Simulation summary

Compound & Space group & System & Theory & Result & lab value \\
\hline
InMg$_{2}$AgS$_{4}$ & No. 8 & - & AMSET without the carriers' screening of phonons (r²SCAN's bands fitted to HSE06's, with spin-orbit coupling) & polar optical phonon (POP) fraction of intrinsic electron scattering at 600 K 95 %; thermoelectric power factor (PF) anisotropy ratio, best/worst axis, with electron doping optimised for the best axis (AMSET, T = 600 K) 1.7; n-type PF_max at 600 K (AMSET, best axis) 3.7 μW/(cm K²); AMSET n-type conductivity at 600 K for n = 10¹⁹ cm⁻³ 55 S/cm; AMSET-calculated mobility at 600 K for an electron concentration of 10¹⁹ cm⁻³ 34 cm²/(V s) & - \\
Mo2N & I41/amd & - & r²SCAN & ρ 9.53 g/cm^3; E$_{hull}$ (compound itself excluded from the hull) 44 meV atom⁻¹; cohesive energy (E$_{coh}$) 5.67 eV per atom; density of states at the Fermi energy 0.68 per eV per atom & density 9.3 g/cm³ (β, tetragonal) \\
SnZnCu$_{2}$S$_{4}$ & No. 82 & - & r²SCAN, with the LDA for the positron & defect-free positron lifetime τ$_{bulk}$ 202 ps & - \\
Mo3Al2GeSi3 & I4mm & - & r²SCAN+rVV10 & bulk modulus K 192 GPa & - \\
Au$_{2}$SrSiSe$_{4}$ & No. 20 & - & r²SCAN+rVV10 & frequency of the lowest Γ-point optical mode 6 cm-1; frequency of the highest optical mode at the Γ point (LO–TO splitting included) 412 cm-1 & - \\
Zr3Tc2Zn & P4/mmm & - & r²SCAN & total magnetic moment per atom 0.0 μ_B/atom & - \\
Sc$_{5}$TeS$_{5}$ & No. 12 & - & the Boltzmann equation for a metal (r²SCAN, scaled by Ziman's formula, with PBEsol's spin-orbit correction) & electrical resistivity due to phonon scattering at 77 K in the Ziman approximation, using r2SCAN with any correction for spin-orbit interaction 7.56 micro-ohm cm & - \\
BiLi & No. 123 & (101) slab & r²SCAN+rVV10 & surface energy σ 0.5 J/m^2 & - \\
ThCo2Ge2 & I4/mmm & (103) surface & r²SCAN & electron work function 4.0 eV & - \\
ordered CdTe$_{0.125}$S$_{0.875}$ & No. 216 & - & HSE06 & computed bandgap energy 1.7 eV & - \\
Mn$_{6}$ScSi$_{6}$ & No. 191 & - & r²SCAN & bulk modulus K 164 GPa & - \\
α-ZnP$_{2}$ & - & - & DD-r²SCANH with spin-orbit coupling & computed bandgap energy 2.2 eV & band gap 2.1 eV (single crystal, indirect gap) \\